Calculated properties

When Fe3PtPdNi in Pmm2, #25 is calculated with PBEsol, the volume per atom is 12.6 A^3/atom. Experimentally, NiGe (Pnma) has a volume of 13.40 Å³/atom (diffraction). When orthorhombic NiGe in Pnma is calculated with PBEsol, the volume per atom is 13.1 A^3/atom. When PdIr3GeSi in Pmma is calculated with PET-OMAD-S (machine-learned potential), the volume per atom is 14.1 A^3/atom. We ran LAK on Bi2PbSnO6 in Pmm2, #25 and found that its volume per atom is 17.6 A^3/atom. When NiRu in P4/mmm, #123 is calculated with PET-OMat-S (machine-learned potential), the volume per atom is 12.3 A^3/atom. When SnSiGe2 in P3m1 (-1.5% uniaxial strain along [11-20]) is calculated with PET-OMat-S (machine-learned potential), the volume per atom is 25.8 A^3/atom. When PbO (P4/nmm) is measured, the volume is 19.64 Å³/atom (2 K, diffraction). When PbO (lead(II) oxide) in P4/nmm, #129 is calculated with rVV10, the volume per atom is 20.8 A^3/atom. When ordered Cd0.5Zn0.5S0.75Se0.25 in Pm, #6 is calculated with MACE-MPA-0 (machine-learned potential), the volume per atom is 24.0 A^3/atom. We ran PET-OMat-S+D3(BJ) (machine-learned potential) on LaBiFe2O6 in R3, #146 ((11-20)-plane biaxial strain: -4.5%) and found that its volume per atom is 11.6 A^3/atom. Experiment gives AuZn (Pm-3m) a volume of 15.58 Å³/atom (diffraction). We ran r2SCAN on CsCl-type AuZn and found that its volume per atom is 15.7 A^3/atom. When SrCd2As2 in P-3m1, #164 ((0001)-plane biaxial strain: -2.4%) is calculated with PBEsol, the volume per atom is 24.3 A^3/atom. We ran PBEsol on CuPt-type In0.5Ga0.5As ((0001)-plane biaxial strain: +1.5%) and found that its volume per atom is 26.0 A^3/atom. Experimentally, ZrH2 (I4/mmm) has a volume of 9.13 Å³/atom (diffraction). We ran PBEsol on epsilon-ZrH2 in I4/mmm and found that its volume per atom is 8.9 A^3/atom. We ran LDA on ordered SnSr0.5Ca0.5Nb2O6 in I4/mmm, #139 and found that its volume per atom is 12.7 A^3/atom. We ran PET-MAD-S 1.6+D3(BJ) (machine-learned potential) on Bi4AsTe4Cl in C2/m and found that its volume per atom is 32.6 A^3/atom. We ran PBE+D3(BJ) on GeSSe in P3m1, #156 and found that its volume per atom is 20.8 A^3/atom. We ran PET-MAD-S 1.6 (machine-learned potential) on ordered Hg0.8Zn0.2S in R3m, #160 and found that its volume per atom is 24.7 A^3/atom. Experiment gives In (I4/mmm) a volume of 26.02 Å³/atom (diffraction). We ran PBE on In (indium) in R-3m, #166 (remark: doubtful: it relaxed to a cell whose proportions differ from the given one's by over 8%) and found that its volume per atom is 27.4 A^3/atom. When InAlSb2 in P-4m2 (+0.5% uniaxial strain along [100]) is calculated with PBE, the volume per atom is 32.9 A^3/atom. As measured, unstrained ZnSe (F-43m) has a volume of 22.76 Å³/atom (diffraction). When ZnSe (zinc selenide) in R3m, #160 ((0001)-plane biaxial strain: +0.5%) is calculated with MACE-MPA-0 (machine-learned potential), the volume per atom is 23.9 A^3/atom. When KLaHf2O6 in I-42m, #121 is calculated with r2SCAN (remark: doubtful), the volume per atom is 13.5 A^3/atom. When HgMn2O4 in C2/c is calculated with MACE-MPA-0 (machine-learned potential) (remark: doubtful), the volume per atom is 13.0 A^3/atom. Experimentally, unstrained VNi2 (Immm) has a volume of 11.57 Å³/atom (diffraction). When Pt2Mo-type VNi2 in Immm (+1.5% uniaxial strain along [100]) is calculated with PBEsol, the volume per atom is 11.0 A^3/atom. When LiAgPbN2 in P-4m2, #115 is calculated with PBEsol, the volume per atom is 14.8 A^3/atom. We ran LDA on ordered Hg0.5Zn0.5S in P3m1, #156 (under 4 GPa) and found that its volume per atom is 20.5 A^3/atom. We ran CHGNet 0.3.0 (machine-learned potential) on half-Heusler TaFeSb (under uniaxial strain of +1.5% in the [110] direction) and found that its volume per atom is 18.0 A^3/atom. When L12 FePd3 in Pm-3m, #221 ((110)-plane biaxial strain: +2.4%) is calculated with MACE-MPA-0 (machine-learned potential), the volume per atom is 15.3 A^3/atom. We ran PBEsol on Li2LaPb in Fm-3m, #225 and found that its volume per atom is 22.0 A^3/atom. When PbTiO2S in Pmm2 (at 9 GPa) is calculated with LAK, the volume per atom is 15.2 A^3/atom. As measured, unstrained Ti (P63/mmc) has a volume of 17.66 Å³/atom (diffraction). We ran r2SCAN on alpha-titanium in P63/mmc, #194 (under uniaxial strain of +1.5% in the [1-100] direction) and found that its volume per atom is 17.4 A^3/atom. We ran PBE on Hg4MgSeTe4 in I-4 (+0.75% uniaxial strain along [110]) and found that its volume per atom is 35.1 A^3/atom. We ran SevenNet-0 (machine-learned potential) on ScBa2Cu3O7 in Pmmm, #47 and found that its volume per atom is 13.3 A^3/atom.